compound & symmetry & case & method & remark & calculated lowest direct band-gap energy E_dir [eV] & lab value \\
\hline
α-quartz silica & - & +3% [1-100] uniaxial strain & GW (G0W0@PBE) & - & 8.979 & unstrained SiO2 (P42/mnm): optical gap = 8.75 eV (single crystal, 290 K, optical absorption threshold) \\
CsPbCl3 & R3m & - & GGA-PBEsol & - & 1.828 & - \\
Te11Se & C2 & -1% biaxial strain in the (001) plane & GGA-PBE & doubtful: the gap is so narrow that the bands may be crossed or inverted & 0.048 & - \\
delafossite CuRhO2 & R-3m & +2.4% biaxial strain in the (0001) plane & SCAN & - & 1.569 & - \\
Al2Ga2P3As & No. 6 & -0.8% [100] uniaxial strain & HSE06@PBE & - & 2.111 & - \\
ScBiAl2O6 & No. 146 & cell parameters taken from ScBiFe2O6 & GGA-PBE & - & 3.335 & - \\
AlTaO4 & C2/c & - & HSE06@PBE & - & 5.330 & - \\
elpasolite dipotassium sodium hexafluoroaluminate & - & - & r²SCAN & - & 8.190 & - \\
ZnLa2O4 & I4/mmm & +1.12% shear strain between [110] and [001] & GGA-PBEsol & - & 2.483 & - \\
HfSi3O8 & No. 81 & - & PBE0 & - & 7.332 & - \\
zirconium tetraiodide (ZrI4) & No. 15 & -1.5% isotropic strain within the (001) plane & PBE0@PBE & - & 3.498 & - \\
AgTaO3 & Pm-3m & -2% biaxial strain in the (001) plane & HSE06@PBE & - & 4.042 & - \\
cubic cadmium telluride & - & -1% isotropic strain within the (111) plane & B3LYP & - & 1.677 & unstrained CdTe (F-43m): band gap = 1.5 eV (bulk) \\
InGaN2 & No. 8 & -1% [010] uniaxial strain & HSE06@PBE & - & 1.323 & In0.5Ga0.5N (alloy, wurtzite, P63mc): band gap = 1.75 eV (film, 295 K, optical absorption) \\
YGa2AlN4 & No. 6 & +1.6% isotropic strain within the (001) plane & HSE06@PBE & - & 3.030 & - \\
zirconium germanate (ZrGeO4) & No. 166 & strained +1.2% in shear between [1-100] and [0001] & GLLB-SC & - & 8.438 & - \\